Simulation summary

According to rSCAN, Pd2Ga2Al in P-3m1 (remark: doubtful: it includes the strain energy of another functional's geometry) has an E<sub>form</sub> of -0.7 eV per atom.
According to HISS, BaSr in Pm-3m has an atomic volume of 63 Å³/atom.
According to MACE-MPA-0 (machine-learned potential), MnAu<sub>2</sub> in Immm has an atomic volume of 17 Å³/atom.
According to rev-vdW-DF2, Ag<sub>2</sub>HgSiSe<sub>4</sub> in I-42m has an E<sub>form</sub> of -0.2 eV per atom.
According to hybrid DFT (HSE06), AuGeAs<sub>2</sub> in C2/m has a lowest Γ-point phonon frequency excluding acoustic modes (imaginary reported as negative) of -38.14 cm-1.
At the hybrid DFT (HSE06) level, anti-Ruddlesden-Popper Ca4Sb2O in I4/mmm (on the lattice of Ca4Bi2O) shows a computed direct band gap of 1.910 eV.
In experiments on N2 (Pa-3), the optical gap is 8.5 eV (film, 6 K, VUV absorption). According to HSE06+D3, N in Immm has a computed band gap E<sub>g</sub> of 9.6 eV.
At the SCAN+rVV10 level, C54-TiSi<sub>2</sub> (uniaxial strain ∥ [001]: +2.4%, transverse dimensions constant) (remark: doubtful) shows a ΔE vs. the undeformed cell of 10.10 meV per atom.
At the PET-OMat-S (machine-learned potential) level, MnC2 in P6/mmm (same cell size and shape as MnB2) shows a maximum phonon frequency at Γ (simulation cell) of 402.6 cm-1.
At the MACE-MPA-0 (machine-learned potential) level, ZrSc<sub>2</sub>Pt<sub>3</sub>Pd<sub>3</sub>In<sub>3</sub> in Imm2 shows a Debye temperature (elastic) of 200.5 K.
According to BLYP, SnPb<sub>4</sub>Se<sub>2</sub>Te<sub>3</sub> in R3m has a hole eff. mass (directional harmonic avg.) of 0.115 mₑ.
At the PET-MAD-S 1.6 (machine-learned potential) level, Ti<sub>2</sub>ZnN in P6<sub>3</sub>/mmc (+1% biaxial strain parallel to (0001)) (remark: without LO-TO splitting) shows a top zone-centre optical mode of 598 cm-1.
According to DFT (PBEsol), NaLiO<sub>2</sub> in P-6m2 (remark: doubtful: the cell and its end members may not have kept one structure) has a mixing enthalpy with respect to P-6m2 LiO and P-6m2 NaO of 176.3 meV per atom.
According to DFT (LDA), NiCu<sub>2</sub>In in P4/mmm has a density of states within about 0.2 eV of the Fermi energy of 0.458 states/eV per atom and a mean Fermi speed of 6.232 10⁵ m/s.
At the BEEF-vdW level, HfPtNi2 in P4/mmm (on the lattice of HfPtPd2) shows a density of states within about 0.2 eV of the Fermi energy of 0.493 states/eV per atom, a mean Fermi speed of 2.047 10⁵ m/s and a largest local magnetic moment (spin contribution) of 0.000 Bohr magnetons.
According to DFT (PBEsol), MgHg2Cd2S5 in Imm2 (on the lattice of MgHg2Zn2S5) has a computed band gap E<sub>g</sub> of 0.7 eV.